Simulation summary

## Sn2PtTi6 (space group P-62m), cadmium substitutional on tin, 1-in-6 replacement
rMS-RPBEl results
remark: doubtful
substitution energy: 1.48 eV

## PtRh2Ru (space group P4mm), (110) surface, t_film = 7.6 Å
DFT-r2SCAN results
surface energy γ: 2.65 J/m²

## Sn5Si7 (space group Pmm2), neutral Si vacancy (site 3 of 7), 24-atom cell
rev-vdW-DF2 results
total spin magnetic moment of the cell: 0.002 μ_B
max. atomic spin moment ms: 0.000 μ_B

## In5ZnCa (space group P4/mmm), tin substitutional on zinc, 1-in-4 replacement
DFT-r2SCAN results
lattice constant a: 4.820 Å
length of lattice vector c: 7.735 Å
average bond length at the dopant site (8 nearest neighbors): 3.019 Å
ΔV/V (per-atom volumes): 3.131 %

## IrSiTe (space group P21/c)
PET-OMAD-S+D3(BJ) (machine-learned potential) results
E_f: -0.54 eV atom⁻¹

## Al3CuIr2Hf3 (space group P31m), platinum substitutional on iridium, 1-in-6 replacement
DFT-PBEsol results
substitution energy: -0.28 eV

## Pd4Mn (space group I4/m), (110) surface, t_film = 4.3 Å
PET-OMat-S (machine-learned potential) results
remark: not the ground state
surface energy γ: 1.76 J/m²

## Pd7Pt3 (space group C2/m)
HSEsol results
electronic DOS in a window of about ±0.2 eV centered on the Fermi energy: 1.284 states/eV per atom

## BaAu2GaSi (space group P4/nmm), (100) surface, 4.5 Å film
DFT-HSE06 results
remark: doubtful
electronic DOS in a window of about ±0.2 eV centered on the Fermi energy: 0.298 states/eV per atom

## Sn3S4Se2 (space group R3), 2D slab, 1L
DFT (LDA) results
orientationally averaged effective hole mass (harmonic average): 0.493 m0

## Ti3Te2 (space group I4/mmm), neutral Ti vacancy (10-fold site), 45-atom cell, Ti-rich
mBEEF results
remark: doubtful: it includes the strain energy of another functional's geometry
energy of formation: 2.29 eV

## MoWTa2 (space group Fm-3m), manganese substitutional on molybdenum, 1-in-8 replacement
rSCAN results
electronic DOS in a window of about ±0.4 eV centered on the Fermi energy: 0.707 states/eV per atom

## Al2PtRu (space group P4/mmm), palladium substitutional on platinum, 1-in-8 replacement
DFT-HSE06 results
substitution energy: 0.39 eV

## MgAgAs-type PtTiGe
SevenNet-0 (machine-learned potential) results
B0: 141 GPa

## UCu2Si2 (space group I4/mmm)
DFT-PBEsol results
mean atomic volume: 15.1 A^3/atom
measured: volume = 15.75 Å³/atom (diffraction)

## Al2InC (space group P63/mmc), (10-10) surface, t_film = 5.4 Å
DFT-PBEsol results
WF: 4.07 eV